Task: estimate the MACE-MPA-0 (machine-learned potential) result for Hf5Zn (P4/mmm).
Answer: incompressibility 113 GPa

Task: estimate the SevenNet-0 (machine-learned potential) result for a neutral missing Cr atom (Va_Cr) (site 1 of 3) in Cr5V3 (Cmmm) (32-atom host supercell, V-rich regime).
Answer: defect formation energy 1.9 eV

Q: What does SOGGA give for a (1 1 0)-oriented GePd5 surface (C2/m) (13.3-Å-thick slab)?
A: The electronic DOS in a window of about ±0.2 eV centered on the Fermi energy is 0.718 states/eV per atom.

Task: estimate the DFT (LDA) result for KPZn (P-6m2).
Answer: volume per atom 23 A^3/atom
Experimentally, KPZn (P63/mmc) has a volume of 24.48 Å³/atom (diffraction).

Task: estimate the MVS result for CuNiSrZn (R3m).
Answer: electronic DOS in a window of about ±0.4 eV centered on the Fermi energy 0.490 states/eV per atom

Q: What does HSEsol give for a neutral missing Y atom (v_Y) (next to 3 Mg, 12 Rh and 1 Y) in MgRh8Y3 (Cm) (36-atom supercell)?
A: The electronic DOS in a window of about ±0.4 eV centered on the Fermi energy is 0.543 states/eV per atom.

Q: What does DFT (LDA) give for a (0 1 0)-oriented TiV3 surface (Cmcm) (8.6-Å-thick slab) (remark: doubtful: it includes the strain energy of another functional's geometry)?
A: The surface energy γ is 2.3 J m⁻².

Task: estimate the DFT-r2SCAN result for Al2SSi (I-42d).
Answer: mh* (harmonic average over directions) 0.597 m0, Voigt–Reuss–Hill shear modulus 38.78 GPa, VRH Young's modulus 98.62 GPa, elastic constant C11 103.8 GPa, elastic constant C12 58.86 GPa and elastic constant C13 52.44 GPa

Q: What does DFT-PBEsol give for Se substituting for P in Cr4GeC2P (P-6m2) (1 in 4) (remark: doubtful)?
A: The electronic DOS in a window of about ±0.4 eV centered on the Fermi energy is 0.932 states/eV per atom, the spin polarisation near the Fermi level is 8.71 %, the net μ_spin per cell is 5.67 μB and the max. atomic spin moment ms is 0.556 μB.

Task: estimate the DFT-PBEsol result for a (0 1 0)-oriented C2V3 surface (Cmcm) (4.6-Å-thick slab).
Answer: electronic DOS in a window of about ±0.2 eV centered on the Fermi energy 0.813 states/eV per atom

Q: What does r2SCAN+rVV10 give for HfSSe2TaTe (C2/m) (remark: doubtful: it includes the strain energy of another functional's geometry)?
A: The ΔHf is -1.1 eV atom⁻¹.

Task: estimate the DFT-PBEsol result for SbSc2Te (P4/mmm) (remark: without LO-TO splitting).
Answer: ω_max(Γ) 223 cm⁻¹

Q: What does DFT-PBEsol give for a (11-20)-oriented 2H-BaNiO3 surface (P6_3/mmc) (8.4-Å-thick slab)?
A: The valence band maximum below the vacuum level is 4.9 eV.

Q: What does HSE06+D3(BJ) give for a sheet of S4TaW (Pmmn) (number of layers: 3)?
A: The calculated electronic band gap is 0.0 eV.

Task: estimate the DFT-r2SCAN result for the (110) surface of CaSc4Pd5 (P4/mmm) (4.7 Å film).
Answer: average nearest-neighbor distance ⟨dNN⟩ 2.656 Å, geometric slab thickness excluding atomic radii 2.732 Å and shortest interatomic distance 2.570 Å

Q: What does DFT-r2SCAN give for the (100) surface of InGa4Sb5 (I-4) (19.6 Å film)?
A: The surface energy γ is 0.7 J m⁻².